Q: What does LAK give for HfIn (Pnma)?
A: The computed electronic band gap is 0.00 eV.

As measured, Ru (P63/mmc) has a volume of 13.55 Å³/atom (diffraction).
Task: estimate the MACE-MPA-0 (machine-learned potential) result for fcc Ru.
Answer: mean atomic volume 14.0 Å^3/atom

Task: estimate the PBE+D3(BJ) result for SrH2 (Fm-3m, #225).
Answer: arithmetic mean of the Voigt and Reuss shear moduli 25.66 GPa, aggregate Young's modulus Y (VRH) 62.63 GPa, elastic stiffness coefficient c11 71.90 GPa, elastic stiffness coefficient c12 20.04 GPa, elastic stiffness coefficient c44 25.49 GPa and νH 0.220

Q: What does GGA-PBEsol give for Al2LaSbO6 (P4/mmm, #123) (superlattice, 1/1 stacking) (remark: doubtful)?
A: The direction-averaged hole mass mh (harmonic mean) is 1.122 m_e.

Task: estimate the rev-vdW-DF2 result for a nanosheet of TaS2 (bilayer, one layer rotated by 180°, S directly above S).
Answer: WF 6.15 eV

Task: estimate the LDA result for a sheet of HgGeSe2 (two layers, turned 180°, Se over a hollow).
Answer: computed electronic band gap 0.00 eV

Task: estimate the MACE-MPA-0 (machine-learned potential) result for chalcopyrite CdGeAs2.
Answer: mean atomic volume 26.3 Å^3/atom

Task: estimate the GGA-PBE result for GaBIn2P4 (P-4m2, #115) (superlattice, 2/2 stacking).
Answer: density 4.332 g/cc, average nearest-neighbor distance 2.327 angstrom, unit-cell edge length a 3.818 angstrom, c lattice constant 22.83 angstrom, average distance between Ga and its 4 nearest neighbours 2.359 angstrom and average distance between B and its 4 nearest neighbours 2.166 angstrom